DFT results

Experiment gives unstrained CaCoSi2O6 (C2/c) a volume of 11.09 Å³/atom (diffraction). We ran DFT (PBEsol) on clinopyroxene CaCoSi2O6 (+2% uniaxial strain along [010]) and found that its volume per atom is 11.0 Å^3/atom.
We ran DFT (PBE) on CuSc2PbO6 (P-6m2) and found that its volume per atom is 12.8 Å^3/atom.
We ran MACE-MPA-0 (machine-learned potential) on GeSb2Te4 (I-4m2) and found that its volume per atom is 32.1 Å^3/atom.
We ran SCAN on CsCl-type CsBr (Pm-3m) (at 4 GPa) and found that its volume per atom is 34.0 Å^3/atom.
When YAlO3 (P63/mmc) at ambient pressure is measured, the volume is 12.34 Å³/atom (diffraction). We ran SevenNet-0+D3(BJ) (machine-learned potential) on cubic perovskite YAlO3 (Pm-3m) (at 15 GPa) and found that its volume per atom is 9.5 Å^3/atom.
When CoCuAl2 (Cmmm) is calculated with DFT-LDA, the volume per atom is 13.6 Å^3/atom.
When LiMnAsO4 (I-4) (+0.8% uniaxial strain along [001]) is calculated with PET-OMat-S (machine-learned potential), the volume per atom is 14.3 Å^3/atom.
In experiments on unstrained LaTaO4 (P21/c), the volume is 13.58 Å³/atom (diffraction). We ran PET-OMAD-S (machine-learned potential) on monoclinic LaTaO4 (+0.5% uniaxial strain along [010]) and found that its volume per atom is 14.4 Å^3/atom.
When HgTe (F-43m) is measured, the volume is 33.50 Å³/atom (diffraction). When rock salt HgTe is calculated with PET-OMAD-S (machine-learned potential), the volume per atom is 27.0 Å^3/atom.
As measured, unstrained Ga2O3 (C2/m) has a volume of 10.44 Å³/atom (273 K, diffraction). When alpha-Ga2O3 (+1% uniaxial strain along [0001]) is calculated with DFT (PBEsol), the volume per atom is 9.8 Å^3/atom.
When Zn2HfSiO6 (R3) (at 4 GPa) is calculated with DFT (PBEsol), the volume per atom is 9.8 Å^3/atom.
We ran r2SCAN meta-GGA on K2TaNbO6 (C2) and found that its volume per atom is 15.8 Å^3/atom.
We ran MACE-MPA-0 (machine-learned potential) on PdRuCo8 (P2/m) (-2% biaxial strain in the (010) plane) and found that its volume per atom is 11.5 Å^3/atom.
When unstrained Na6ZnSn2 (C2/m) is measured, the volume is 28.26 Å³/atom (293 K, diffraction). When Na6ZnSn2 intermetallic (C2/m) (-2.4% biaxial strain in the (010) plane) is calculated with DFT (PBEsol), the volume per atom is 26.4 Å^3/atom.
When the strontium zirconium hafnium oxide Sr4ZrHf3O12 (Pmmm) (at 2 GPa) is calculated with r2SCAN meta-GGA, the volume per atom is 13.8 Å^3/atom.
When ordered In0.75Ga0.25N (P3m1) (-1% biaxial strain in the (0001) plane) is calculated with DFT (PBE), the volume per atom is 14.8 Å^3/atom.
When Zr2Ti2NbN5 (Immm) (at 16 GPa) is calculated with DFT (PBEsol), the volume per atom is 10.1 Å^3/atom.
We ran PBEsol+D3 on Ca2ZnO2Cl2 (I4/mmm) (at 15 GPa) and found that its volume per atom is 13.7 Å^3/atom.
When In3GaTe2Se2 (P3m1) (+2.4% biaxial strain in the (0001) plane) is calculated with rev-vdW-DF2, the volume per atom is 32.8 Å^3/atom.
We ran PET-OMat-S (machine-learned potential) on cubic perovskite CsGeBr3 and found that its volume per atom is 35.5 Å^3/atom.
In experiments on CaTe (Fm-3m), the volume is 31.93 Å³/atom (diffraction). We ran DFT (PBE) on the calcium telluride CaTe (P63/mmc) and found that its volume per atom is 33.1 Å^3/atom.
We ran SevenNet-l3i5 (machine-learned potential) on the mercury tin sulfide HgSn4S5 (I4/mmm) and found that its volume per atom is 24.5 Å^3/atom.
We ran DFT (PBEsol) on the tungsten iridium oxide WIrO6 (P4/mmm) (-2.4% uniaxial strain along [001]) and found that its volume per atom is 13.2 Å^3/atom.
When cubic Laves phase LuAl2 (-0.75% biaxial strain in the (001) plane) is calculated with PET-MAD-S 1.6 (machine-learned potential), the volume per atom is 18.9 Å^3/atom.
When Ni3Sn3In intermetallic (Cm) is calculated with vdW-DF2, the volume per atom is 21.0 Å^3/atom.
In the lab, unstrained P3N5 (Imm2) shows a volume of 9.25 Å³/atom (diffraction). We ran DFT (PBEsol) on gamma-P3N5 (-2.4% uniaxial strain along [001]) and found that its volume per atom is 9.1 Å^3/atom.
Measurements on unstrained NiS (P63/mmc) find a volume of 13.71 Å³/atom (300 K, diffraction). When alpha-NiS (+1.2% biaxial strain in the (0001) plane) is calculated with DFT (PBE), the volume per atom is 13.6 Å^3/atom.
Measurements on BiVO4 (Pbcn) find a volume of 13.44 Å³/atom (diffraction). When the bismuth vanadium oxide BiVO4 (Cmmm) is calculated with PET-OMat-S (machine-learned potential), the volume per atom is 13.3 Å^3/atom.
We ran revPBE on HfGeN2 (P4/mmm) and found that its volume per atom is 12.3 Å^3/atom.
When the calcium ruthenium niobium oxide Ca2RuNbO6 (P4/mmm) (at 1.5 GPa) is calculated with r2SCAN meta-GGA (remark: doubtful), the volume per atom is 12.2 Å^3/atom.
When the strontium titanium tin oxide Sr2TiSnO6 (I4/m) is calculated with DFT (PBE), the volume per atom is 13.0 Å^3/atom.
When InBSb2 (R3m) is calculated with PET-OMAD-S (machine-learned potential), the volume per atom is 25.1 Å^3/atom.